Experiment gives unstrained FePt (P4/mmm) a volume of 13.80 Å³/atom (diffraction). Calculations on L10 FePt (ε_biax = +0.8% in the (001) plane) with r2SCAN+rVV10 (remark: not the ground state) yield a volume per atom of 14 Å³/atom.
Calculations on VSi2C3 [Cm] with SevenNet-l3i5 (machine-learned potential) yield a ΔHf of -0.1 eV/atom.
With PET-OMat-S (machine-learned potential), we obtain for Cu21Ir2Ni [P2/m] a Voigt–Reuss–Hill shear modulus of 51.72 GPa, an E_VRH of 139.8 GPa, a Hill-averaged Poisson ratio of 0.351, a longitudinal wave speed cL in a polycrystal of 4.703 km s⁻¹, a polycrystalline transverse sound velocity of 2.251 km s⁻¹ and a θD from the mean sound velocity of 328.7 K.
Calculations on GaNi4Zr2Sb [P-3m1] with PBEsol (remark: without LO-TO splitting) yield a highest Γ-point phonon frequency of 249 1/cm.
Calculations on Zn2BaSi2O7 [Cmcm] with LDA yield a me* of 0.41 mₑ.
With AM05, we obtain for V2Si [I4/mcm] a theoretical energy gap of 0.0 eV.
Calculations on Mo3VSe6Te2 [P3m1] with r2SCAN+D3(BJ) yield a net spin moment of 0.1 μB per atom.
Calculations on Ag3Sn4 [R-3m] with PBEsol yield a ΔHf of 0.1 eV/atom.
Calculations on Al2Cd2Se3Te2 [P-3m1] (ε_biax = -1.5% in the (0001) plane) with r2SCAN+D3(BJ) yield an energy relative to the unstrained structure of 4.289 meV/atom and an average in-plane stress (σxx + σyy)/2 (tensile > 0) of -1.619 GPa.
Calculations on Sn8Ir [P-62m] with PBEsol yield a bulk modulus B0 of 58 GPa.
Calculations on AlInV4C2 [P-6m2] with r2SCAN yield a volume per atom of 13 Å³/atom.
Calculations on Sc2CS [P-4m2] with HISS (remark: doubtful) yield a theoretical lowest direct bandgap of 1.049 eV.
With PBEsol, we obtain for V3Cr2 [I4/mmm] a density of states within about 0.2 eV of the Fermi energy of 1.149 states/eV per atom.
Calculations on NbCr3Cu2S8 [R-3m] with SevenNet-0 (machine-learned potential) yield a Voigt–Reuss–Hill shear modulus of 32.42 GPa, an E_VRH of 87.00 GPa, a C11 of 143.3 GPa, a C12 of 74.58 GPa, a C13 of 65.64 GPa and a C33 of 129.3 GPa.
With HISS+SOC, we obtain for C6FI2N3O6 [C2] (keeping the C6HI2N3O6 lattice) a theoretical lowest direct bandgap of 2.957 eV.
Calculations on Ni3PtFe2Mn2 [I4mm] with PBEsol yield a density of states within about 0.2 eV of the Fermi energy of 1.133 states/eV per atom, a spin polarization near the Fermi level of 29.67 %, a Voigt–Reuss–Hill shear modulus of 112.8 GPa, an E_VRH of 286.2 GPa, a C11 of 276.2 GPa and a C12 of 156.9 GPa.